First-principles data

r2SCAN meta-GGA run on TaW2B [Pmmn], (111) surface finished: work function φ = 4.70 eV
r2SCAN meta-GGA run on Sc4SbSeBr4 (100) [#13] finished: work function φ = 3.86 eV
DFT (PBEsol) run on KIr4O8 [I4/m], (100) surface finished: work function φ = 4.46 eV
r2SCAN+rVV10 run on Ir2GeTe (010) [#26] finished: work function φ = 4.45 eV
r2SCAN meta-GGA run on Co3PtGa5 (11-20) [#160] finished: work function φ = 4.69 eV
r2SCAN meta-GGA run on LiMgMn2GeAs (001) [#129] finished: work function φ = 2.43 eV
r2SCAN+rVV10 run on Sr3Bi2O (150) [#63] finished: work function φ = 3.38 eV
r2SCAN meta-GGA run on Hf5Te4 (210) [#87] finished: work function φ = 3.41 eV
DFT (PBEsol) run on NaPbPt6O8 (211) [#200] finished: work function φ = 4.89 eV
r2SCAN meta-GGA run on Ti4N5 (130) [#87] finished: work function φ = 3.72 eV
r2SCAN meta-GGA run on Sc3AsSe2 (01-18) [#166] finished: work function φ = 3.19 eV
r2SCAN meta-GGA run on YW2O6 (210) [#26] finished: work function φ = 3.40 eV
r2SCAN meta-GGA run on Re3Ni (10-10) [#194], treated as non-magnetic finished: work function φ = 4.90 eV
r2SCAN meta-GGA run on LiY2Au6 [I4/mmm], (114) surface finished: work function φ = 3.88 eV
r2SCAN meta-GGA run on scrutinyite (plumbic oxide), (111) face finished: work function φ = 6.42 eV
r2SCAN meta-GGA run on Nd3WCr2B12 (130) [#65] finished: work function φ = 4.03 eV
r2SCAN+rVV10 run on ZrNiAl2 [Cmcm], (041) surface, no spin finished: work function φ = 4.10 eV
r2SCAN+rVV10 run on NbO2 (niobium(IV) oxide) [#14], (10-1) face finished: work function φ = 4.73 eV
r2SCAN meta-GGA run on TaNb2B2 (301) [#127] finished: work function φ = 4.04 eV
r2SCAN+D4 run on PtTe2 (platinum ditelluride) [#164], (0001) face finished: work function φ = 4.44 eV; vs experimental value: PtTe2 (1T, P-3m1): work function 4.65 eV (single crystal, (001) face, ultraviolet photoelectron spectroscopy)
r2SCAN meta-GGA run on PdAgAu2 (101) [#123] finished: work function φ = 4.82 eV
r2SCAN meta-GGA run on Mg6GeSb [P4/nmm], (103) surface finished: work function φ = 2.95 eV
r2SCAN+rVV10 run on KBaCu2Sb2 (11-24) [#164] finished: work function φ = 3.78 eV
r2SCAN meta-GGA run on IrAlSi6 (02-21) [#148] finished: work function φ = 4.51 eV